Computed values

* CoFeO(PO4) in Pnma: r2SCAN+U atomic volume 11 A^3/atom [measured: volume 10.90 Å³/atom (diffraction)]
* Cd17Br32 in R-3: r2SCAN+rVV10 theoretical density 5.56 g/cc, energy relative to the most stable decomposition products 110 meV/atom, cohesive energy 2.35 eV per atom
* CoBrCl in I212121: r2SCAN+U ΔH_f -0.9 eV per atom
* CsRbCu4F12 in C2: r2SCAN+U+rVV10 atomic volume 14 A^3/atom
* AuTaSe in C2/m: r2SCAN+rVV10 atomic volume 19 A^3/atom
* NiNb2F12 in R-3: r2SCAN+U+rVV10 (remark: the magnetic order is undecided) net magnetization 0.1 μB/atom
* Ag2MgI4 in I-42m: r²SCAN G-modulus 5 GPa, Young's modulus 14 GPa
* (11-3) LiNd2RuO6 surface in P21/c: r²SCAN E_surf 1.2 J/m^2
* MnFeGa in P63/mmc: r²SCAN ΔH_f -0.1 eV per atom
* KBaNbMoO6 in I4122, double counting: following, bands: r2scan, kelvin: 600: r2SCAN+DMFT at 600 K, paramagnetic DMFT bandgap E_g in the PM phase 0.0 eV
* Lu2In3P5 in Cmc21: r2SCAN+rVV10 ΔH_f -0.7 eV per atom
* Zn7Fe2O10 in R3m: r2SCAN+U atomic volume 12 A^3/atom